Calculated properties

rhombohedral barium titanate, +1.6% biaxial strain in the (10-10) plane by GW (G₀W₀@PBE) → theoretical lowest direct bandgap 4.934 eV [observed: unstrained BaTiO3 (tetragonal, P4mm): smallest direct gap 3.05 eV (single crystal, 298 K, from k^2 extrapolation, optical absorption edge)]
dhcp gold, started as P63/mmc by PBE+D3(BJ)+SOC (remark: doubtful: it includes the strain energy of another functional's geometry) → structural energy difference ΔE relative to the fcc phase 1.20 meV/atom
MgZnSi2N4 (No. 4), +1.5% biaxial strain in the (001) plane, other dimensions held by PET-OMAD-S (machine-learned potential) → E_strained − E_unstrained 6.149 meV/atom, mean biaxial stress (tension positive) 6.096 GPa
Co3Ag (No. 44) by WC → theoretical band-gap energy 0.00 eV
molybdenum sesquisulfide (Mo2S3) (No. 11), +1.2% biaxial strain in the (100) plane by DFT (PBE) → theoretical band-gap energy 0.00 eV
Cr2VAs2I2 (No. 12) by DFT (PBEsol) → V/N 22.4 Å3/atom
hexagonal PtSn by LAK → electronic DOS in a window of about ±0.2 eV centered on the Fermi energy 0.336 states/eV per atom, mean carrier speed at the Fermi energy 10.85 10⁵ m/s
rock-salt yttrium monosulfide, at 1 GPa by PET-OMat-S (machine-learned potential) → V/N 20.9 Å3/atom [observed: YS (Fm-3m) at ambient pressure: volume 20.65 Å³/atom (diffraction)]
Pt2V2S7Te (P3m1) by DFT (LDA) → theoretical band-gap energy 0.00 eV
GeSn5N8 (Pm) by PBE+D3(BJ) (remark: doubtful: the gap is so narrow that the bands may be inverted) → harmonic average of the effective mass of holes over crystal directions 1.504 m0
Cu6TaVSe8 (No. 115), +2% biaxial strain in the (001) plane, other dimensions held by DFT (PBEsol) → m_e* 1.37 m0
Ga2SeS, 2D sheet by DFT (LDA) → harmonic average of the effective mass of holes over crystal directions 4.316 m0